Simulation summary

[PBEsol+D3] vacancy-ordered double perovskite Rb2SeBr6 (space group Fm-3m), at 4 GPa: calculated band gap = 1.28 eV
[HSE] trigonal Zr₂TiCrS₈ (space group #164), at the lattice parameters of Zr₂TiTaS₈: calculated band gap = 0.00 eV
[HSE] monoclinic BaSrCaLaTe₄ (space group #10): calculated band gap = 0.00 eV
[vdW-DF2] tetragonal CoIr₂Ni₃Si₆ (space group #99): calculated band gap = 0.00 eV
[HISS] NaLuTe2 (space group P-6m2): calculated band gap = 0.00 eV
[HSE06+D3] triclinic C₁₀H₄N₂S₂ (space group #2), (010) biaxial strain, ε = +1%: calculated band gap = 2.70 eV
[DFT-LDA] orthorhombic C₂N₂Se (space group #64), under 6 GPa: calculated band gap = 2.33 eV
[WC] Ge5Se7 (space group C2/m), +3% uniaxial strain along [100]: calculated band gap = 0.00 eV
[r²SCAN] monoclinic LaInCuTeSe₂ (space group #6): calculated band gap = 0.00 eV
[optPBE-vdW] orthorhombic CrBrI₂ (space group #63) (remark: not the ground state): calculated band gap = 0.86 eV
[HSE03] hexagonal Ni₃In₂Bi (space group #191): calculated band gap = 0.00 eV
[HSE] tetragonal lithium thioantimonate (Li₃SbS₄) (space group #139), under 1.5 GPa: calculated band gap = 0.00 eV
[SCAN+rVV10] orthorhombic TiNb₆Pb (space group #38): calculated band gap = 0.00 eV
[HSE] MgLa2HfO6 (space group R-3): calculated band gap = 6.38 eV
[HSE] monoclinic HfTi₂VN₄ (space group #8), at the lattice parameters of HfZr₂VN₄: calculated band gap = 0.00 eV
[PBEsol+U] cubic Li₂MoSe₄ (space group #227): calculated band gap = 0.54 eV
[HSE] tetragonal Na₃TaSe₄ (space group #121): calculated band gap = 3.14 eV
[WC] orthorhombic AlIn (space group #43): calculated band gap = 0.00 eV
[GGA-PBEsol] brookite titanium dioxide (space group #61), uniaxially strained by -0.75% along [100]: calculated band gap = 2.36 eV [observed: unstrained TiO2 (brookite, Pbca): band gap = 3.2 eV (approximate)]
[BLYP] hexagonal LaPd₂Ga (space group #194): calculated band gap = 0.00 eV
[GW (G0W0@HSE06)] sulvanite Cu₃VS₄: calculated band gap = 2.27 eV [observed: band gap = 1.3 eV (infrared absorption edge)]
[HSE] tetragonal Sr₂OTe (space group #129), under 6 GPa: calculated band gap = 2.58 eV
[HISS] monoclinic C₂H₂Cl₄ (space group #14): calculated band gap = 7.78 eV
[RS-DDH] monoclinic LaYbH₂O₄ (space group #6) (remark: 4f levels left out): calculated band gap = 6.19 eV